At the PET-MAD-S 1.6 (machine-learned potential) level, In4GaAlN6 [P3m1] shows a GH of 67.55 GPa, a Hill Young's modulus EH of 176.8 GPa, a c11 of 245.4 GPa, a c12 of 110.8 GPa, a c13 of 95.77 GPa and a c33 of 296.6 GPa. At the MACE-MPA-0 (machine-learned potential) level, TiNb2N3 [P-3m1] shows a GH of 112.9 GPa, a Hill Young's modulus EH of 300.8 GPa, a c11 of 470.4 GPa, a c12 of 198.9 GPa, a c13 of 258.7 GPa and a c33 of 337.9 GPa. According to SevenNet-l3i5 (machine-learned potential), Ge6SSe5 [P2/m] has a GH of 32.71 GPa, a Hill Young's modulus EH of 82.22 GPa, a Voigt-Reuss-Hill Poisson ratio ν_VRH of 0.257, a longitudinal sound speed in the polycrystalline material of 4.342 km s⁻¹, an isotropic aggregate VS of 2.483 km s⁻¹ and a θD from elastic constants of 290.9 K. According to PBEsol, BaSr2Hf3O9 [P4/mmm] has a GH of 105.9 GPa, a Hill Young's modulus EH of 264.5 GPa, a c11 of 366.6 GPa, a c12 of 80.36 GPa and a c13 of 78.94 GPa. At the LDA level, Ag2YInS4 [I-4] shows a GH of 8.96 GPa, a Hill Young's modulus EH of 25.74 GPa, a c11 of 71.17 GPa, a c12 of 61.47 GPa and a c13 of 65.48 GPa. According to PBEsol, In2AlN3 [Immm] (in the unit cell of Sc2AlN3) has a GH of 157.1 GPa and a Hill Young's modulus EH of 398.7 GPa. According to PBEsol, In4Ga3As7 [R3m] (remark: doubtful) has a GH of 27.09 GPa, a Hill Young's modulus EH of 70.61 GPa, a c11 of 95.77 GPa, a c12 of 47.55 GPa, a c13 of 33.18 GPa and a c33 of 118.9 GPa. According to r2SCAN+SOC, Al4P2AsSb [R3m] has a GH of 43.78 GPa, a Hill Young's modulus EH of 110.0 GPa, a c11 of 140.5 GPa, a c12 of 44.93 GPa and a c13 of 37.53 GPa. At the PBEsol level, Ga3AlN2P2 [Cmm2] (remark: doubtful) shows a GH of 63.41 GPa, a Hill Young's modulus EH of 161.6 GPa, a Voigt-Reuss-Hill Poisson ratio ν_VRH of 0.275, an estimated Vickers hardness (empirical correlation) of 9.575 GPa, a longitudinal sound speed in the polycrystalline material of 6.773 km s⁻¹ and an isotropic aggregate VS of 3.776 km s⁻¹. At the MACE-MPA-0 (machine-learned potential) level, YSc3In2N6 [Cm] shows a GH of 109.3 GPa, a Hill Young's modulus EH of 268.9 GPa, a Voigt-Reuss-Hill Poisson ratio ν_VRH of 0.230, a longitudinal sound speed in the polycrystalline material of 7.231 km s⁻¹, an isotropic aggregate VS of 4.282 km s⁻¹ and a θD from elastic constants of 608.9 K. According to SevenNet-0 (machine-learned potential), Co [Fm-3m] has a GH of 56.42 GPa, a Hill Young's modulus EH of 146.7 GPa, a c11 of 168.6 GPa, a c12 of 99.49 GPa and a c44 of 78.40 GPa. In experiments on it, the Young's modulus is 199.7 GPa (β (fcc), 298 K), the C11 is 225 GPa (298 K), the C12 is 160 GPa (298 K) and the C44 is 92 GPa (298 K). In experiments on Co (P63/mmc), the shear modulus is 77 GPa (polycrystal, 298 K). At the rVV10 level, monoclinic GeP [C2/m] shows a GH of 27.60 GPa and a Hill Young's modulus EH of 66.58 GPa. According to PET-OMAD-S (machine-learned potential), CSi9 [R3m] has a GH of 53.13 GPa, a Hill Young's modulus EH of 134.8 GPa, a c11 of 163.6 GPa, a c12 of 58.98 GPa, a c13 of 54.74 GPa and a c33 of 215.8 GPa. According to PBE+D3(BJ), indium monotelluride (InTe) [P63/mmc] (in the unit cell of InSe) (remark: doubtful) has a GH of 18.02 GPa, a Hill Young's modulus EH of 49.01 GPa, a c11 of 76.79 GPa, a c12 of 44.63 GPa, a c13 of 42.10 GPa and a c33 of 120.5 GPa. At the PET-OMat-S (machine-learned potential) level, L10 FeNi [P4/mmm] shows a GH of 84.89 GPa, a Hill Young's modulus EH of 218.6 GPa, a c11 of 326.0 GPa, a c12 of 28.73 GPa, a c13 of 140.6 GPa and a c33 of 283.0 GPa. At the PET-OMat-S (machine-learned potential) level, fluoroperovskite TlCaF3 (in the unit cell of CsCaF3) shows a GH of 21.05 GPa, a Hill Young's modulus EH of 53.70 GPa, a c11 of 80.08 GPa, a c12 of 19.87 GPa, a c44 of 16.51 GPa and a Voigt-Reuss-Hill Poisson ratio ν_VRH of 0.276. At the PBE+D3(BJ) level, wurtzite mercuric selenide shows a GH of 11.95 GPa, a Hill Young's modulus EH of 33.09 GPa, an E − EZB of 5.71 meV atom⁻¹, a Voigt-Reuss-Hill Poisson ratio ν_VRH of 0.385, a longitudinal sound speed in the polycrystalline material of 2.848 km s⁻¹ and an isotropic aggregate VS of 1.231 km s⁻¹. As measured, HgSe (F-43m) has a shear modulus of 14.8 GPa (isotropic average of measured elastic constants) and a Poisson's ratio of 0.361 (isotropic average of measured elastic constants). According to PBE, Cs2TiCl6 [Fm-3m] has a GH of 4.27 GPa, a Hill Young's modulus EH of 10.98 GPa, a c11 of 13.19 GPa, a c12 of 6.27 GPa and a c44 of 4.91 GPa. According to MACE-MPA-0+D3(BJ) (machine-learned potential), In2SeS [P-1] has a GH of 18.42 GPa, a Hill Young's modulus EH of 48.31 GPa, an ω_max(Γ) of the simulation cell of 280.4 cm-1, an energy relative to the ordered P21/m structure of -2.158 meV atom⁻¹ and a Voigt-Reuss-Hill Poisson ratio ν_VRH of 0.312. According to LDA, gallium(III) nitride (GaN) [P63/mmc] has a GH of 94.07 GPa, a Hill Young's modulus EH of 239.9 GPa, an energy relative to wurtzite of 249.8 meV atom⁻¹, a Voigt-Reuss-Hill Poisson ratio ν_VRH of 0.275 and a longitudinal sound speed in the polycrystalline material of 6.931 km s⁻¹. Experiment gives GaN (P63mc) a Young's modulus of 294 GPa, a Poisson's ratio of 0.183 (298 K) and a longitudinal speed of sound of 7.799 km/s (single crystal, average of measured single-crystal elastic constants). Experiment gives GaN (wurtzite, P63mc) a shear modulus of 121 GPa (single crystal, indentation). At the SevenNet-0 (machine-learned potential) level, Pt2Ni6GeSi7 [Pm] shows a GH of 37.08 GPa, a Hill Young's modulus EH of 102.9 GPa, a Voigt-Reuss-Hill Poisson ratio ν_VRH of 0.387, a longitudinal sound speed in the polycrystalline material of 5.024 km s⁻¹, an isotropic aggregate VS of 2.157 km s⁻¹ and a θD from elastic constants of 307.3 K. At the PET-OMat-S (machine-learned potential) level, CdHgSe2 [P-4m2] shows a GH of 14.09 GPa, a Hill Young's modulus EH of 38.06 GPa, a c11 of 66.14 GPa, a c12 of 23.81 GPa, a c13 of 37.12 GPa and a c33 of 52.51 GPa. According to PET-OMat-S (machine-learned potential), MnCoTe2S2 [Pm] has a GH of 61.57 GPa and a Hill Young's modulus EH of 156.7 GPa. According to MACE-MPA-0 (machine-learned potential), ZrP2S6 [Fdd2] has a GH of 3.41 GPa, a Hill Young's modulus EH of 8.89 GPa, a Voigt-Reuss-Hill Poisson ratio ν_VRH of 0.304, a longitudinal sound speed in the polycrystalline material of 2.324 km s⁻¹, an isotropic aggregate VS of 1.234 km s⁻¹ and a θD from elastic constants of 134.5 K.